First-principles data

MgSr2Br6 (P21/c) | r2SCAN+rVV10 | volume per atom: 29 Å³ per atom
TaHfSc2N4 (P2/m) | r²SCAN | volume per atom: 11 Å³ per atom
GaRh4La2P3 (P-4m2) | r²SCAN | volume per atom: 17 Å³ per atom
Ca6AsP2N (P21/c) | r²SCAN | volume per atom: 25 Å³ per atom
ZnAg6Ba12 (Im-3) | r²SCAN | volume per atom: 43 Å³ per atom
C10H18P2Pb (C2/c) | r2SCAN+rVV10 | volume per atom: 10 Å³ per atom
Ir2CuSn (Fm-3m) | r²SCAN | volume per atom: 15 Å³ per atom
Sn13Rh4U3 (Pm-3n) | r²SCAN | volume per atom: 23 Å³ per atom
Cs2Bi2PaTe6 (C2/m) | r2SCAN+rVV10 | volume per atom: 43 Å³ per atom
Pd3CuNa4O8 (C2/m) | r2SCAN+U | volume per atom: 11 Å³ per atom
C18H16ClN2OP (P-1) | r2SCAN+rVV10 | volume per atom: 10 Å³ per atom
GaCo3La6 (P21/m) | r²SCAN | volume per atom: 28 Å³ per atom
Ti2FeRu3Rh2B2 (P2/m) | r²SCAN | volume per atom: 12 Å³ per atom
CsRbCoCl4 (P21/m) | r2SCAN+U+rVV10 | volume per atom: 31 Å³ per atom
Mg4Zn3In (P4/mmm) | r²SCAN | volume per atom: 19 Å³ per atom
Ni5MgSb (P4/mmm) | r²SCAN | volume per atom: 13 Å³ per atom
A15 V3Sb (Pm-3n) | r²SCAN | volume per atom: 15 Å³ per atom; vs lab value: volume = 15.07 Å³/atom (diffraction)
Pt2NiSc4 (R-3m) | r²SCAN | volume per atom: 19 Å³ per atom
Ba3Ga10GeO20 (C2/m) | r²SCAN | volume per atom: 13 Å³ per atom
AuRhLa3 (Cmcm) | r²SCAN | volume per atom: 30 Å³ per atom
EuK4P2S8 (Ibam) | r2SCAN+rVV10 | volume per atom: 25 Å³ per atom; vs lab value: volume = 26.17 Å³/atom (168 K, diffraction)
Ag2Zn(CO3)2 (C2/m) | r²SCAN | volume per atom: 11 Å³ per atom
Pt4Mg (Imma) | r²SCAN | volume per atom: 16 Å³ per atom
MnZnF4 (Pnc2) | r2SCAN+U | volume per atom: 12 Å³ per atom